First-principles data

With PBEsol, we obtain for magnesium chromite (MgCr2O4) (Fd-3m, cubic) an a-axis lattice constant of 8.294 Å. Measurements on it find a = 8.32 Å (H1_1 (spinel type), diffraction).
Calculations on zirconium silicon sulfide (ZrSiS) (P4/nmm, tetragonal) with LAK (remark: without LO-TO splitting) yield a highest-frequency Γ mode without LO–TO splitting of 344 cm⁻¹. In the lab, ZrSiS (P4/nmm) shows a highest zone-centre phonon of 347 cm⁻¹ (tetragonal PbFCl-type, single crystal, 300 K, Raman spectroscopy).
With rev-vdW-DF2, we obtain for B20 manganese monosilicide an a-axis lattice constant of 4.504 Å. Experimentally, MnSi (P213) has a = 4.558 Å (B20, powder, 298 K, XRD Rietveld refinement).
With RPBE, we obtain for sanmartinite (zinc tungstate) (remark: it relaxed far from the starting structure) an a-axis lattice constant of 4.920 Å, a b lattice parameter of 7.512 Å, a c-axis lattice parameter of 4.860 Å and a β of 95.91 degrees. In the lab, ZnWO4 (P2/c) shows a = 4.698, b = 5.722, c = 4.928 Å (powder XRD, on the paper's own axes).
With RPBE, we obtain for C15 Co2Ta (Fd-3m, cubic) a μ_spin(Co) of 0.43 μ_B.
Calculations on InLi (Fd-3m, cubic) with r2SCAN+D4 yield an atomic volume of 19.7 Å^3/atom. In experiments on it, the volume is 19.53 Å³/atom (diffraction).
With rVV10, we obtain for Cs2HgS8Sn3 (P2_12_12_1, orthorhombic) an atomic volume of 30.5 Å^3/atom. When Cs2HgS8Sn3 (P212121) is measured, the volume is 30.25 Å³/atom (293 K, diffraction).
With HSE06, we obtain for scheelite-type barium molybdate an a-axis lattice constant of 5.622 Å and a c-axis lattice parameter of 12.797 Å. Experiment gives it a = 5.585, c = 12.829 Å (powder XRD).
Calculations on IrNb3 (Pm-3n, cubic) with PBE yield an atomic volume of 17.2 Å^3/atom. In the lab, IrNb3 (Pm-3n) shows a volume of 16.89 Å³/atom (diffraction).
With LDA, we obtain for indium vanadate-III an elastic constant C33 of 154 GPa, an elastic constant C44 of 46.8 GPa and an elastic constant C66 of 34.7 GPa.
Calculations on zirconium disilicide (ZrSi2) (Cmcm, orthorhombic) with r2SCAN yield an isotropic shear modulus of 101 GPa, an aggregate Young's modulus of 240 GPa, an isotropic Poisson's ratio of 0.193, an elastic constant C11 of 249 GPa, an elastic constant C12 of 77.3 GPa and an elastic constant C13 of 87.1 GPa. When it is measured, the Young's modulus is 262.82 GPa (293 K) and the Poisson's ratio is 0.22.
With PBEsol, we obtain for orthorhombic aluminum tungstate a bulk modulus K of 54 GPa.
With r2SCAN, we obtain for CaPtO3 (Cmcm) a formation energy per atom of -1.80 eV per atom.
Calculations on Cr3B4 (Immm) with r2SCAN yield a formation energy per atom of -0.39 eV per atom. Measurements on it find a formation enthalpy of -281.2 kJ/mol, or -0.4163 eV/atom (orthorhombic, 298 K).
With r2SCANh, we obtain for YNiAl2 (Cmcm) an atomic volume of 17.7 Å^3/atom.
Calculations on 1T-titanium diselenide with PBE0 yield an atomic volume of 24.4 Å^3/atom. As measured, TiSe2 (P-3m1) has a volume of 21.80 Å³/atom (diffraction).
With BEEF-vdW, we obtain for olivine-type beryllium aluminum oxide an a-axis lattice constant of 9.512 Å, a b lattice parameter of 5.538 Å and a c-axis lattice parameter of 4.472 Å. Experiment gives it a = 9.415, b = 5.481, c = 4.428 Å (diffraction, on the paper's own axes).
Calculations on BrInSb2Se4 (C2/m, monoclinic) with optB88-vdW yield a formation energy per atom of -0.42 eV per atom.
With optB88-vdW, we obtain for cadmium(II) oxide (CdO) (Fm-3m, cubic) a longitudinal sound velocity of 5.00 km/s, a transverse acoustic velocity of 2.45 km/s and a Debye temperature θD of 346 K. As measured, it has a Debye temperature of 415 K (cubic).
With PBE, we obtain for CsLu7Se11 (Cmce, orthorhombic) an atomic volume of 29.2 Å^3/atom. Measurements on it find a volume of 28.19 Å³/atom (293 K, diffraction).
With vdW-DF3-opt2, we obtain for AgI3O9Pd (P-1, triclinic) an atomic volume of 15.2 Å^3/atom. In the lab, it shows a volume of 15.61 Å³/atom (173 K, diffraction).
With r2SCAN+D4, we obtain for Al4B14Ba6O33 (P-1, triclinic) an atomic volume of 12.4 Å^3/atom. Experiment gives Al4B14Ba6O33 (P-1) a volume of 12.44 Å³/atom (290 K, diffraction).
Calculations on indium(I) bromide (InBr) (Cmcm, orthorhombic) (structure from r2SCAN with the rVV10 vdW correction) with r2SCAN+rVV10 with independent particles and G0W0's gap, at 589 nm yield an optical refractive index of 2.89 and a double refraction of 0.516.
With rev-vdW-DF2, we obtain for ytterbium arsenide (YbAs) (Fm-3m, cubic) a μ_spin(Yb) of 0.00 μ_B. In the lab, it shows an ordered moment of 0.82 μB (for Yb).
Calculations on full-Heusler AlMn2V with r2SCAN yield an a-axis lattice constant of 6.065 Å. When it is measured, a = 5.932 Å (L2_1).
Calculations on lithium iodide (LiI) (Fm-3m, cubic) with r2SCAN yield an a-axis lattice constant of 6.023 Å. In the lab, it shows a = 6 Å (rock salt, X-ray diffraction).
Calculations on C54-titanium disilicide with r2SCAN+D3 yield a formation energy per atom of -0.58 eV per atom. When TiSi2 (Fddd) is measured, the formation enthalpy is -42.9 kcal/mol (orthorhombic).
With r2SCANh, we obtain for B2Bi4O9 (P2_1/c, monoclinic) a formation energy per atom of -1.74 eV per atom.
With vdW-DF3-opt2, we obtain for cerium dialuminide (CeAl2) (Fd-3m, cubic) a formation energy per atom of -0.45 eV per atom. In experiments on it, the formation enthalpy is -42 kcal/mol (298 K).
Calculations on GaNTi2 MAX phase with HSE06 yield a formation energy per atom of -1.29 eV per atom.
With r2SCAN+D3, we obtain for rhodium metal (Rh) a longitudinal sound velocity of 6.43 km/s, a transverse acoustic velocity of 3.67 km/s and a Debye temperature θD of 507 K. Experimentally, it has a longitudinal speed of sound of 6190 m/s (fcc, 293 K), a transverse speed of sound of 3470 m/s and a Debye temperature of 480 K (fcc).
With PBEsol, we obtain for monoclinic lanthanum niobate an optical dielectric constant of 4.92.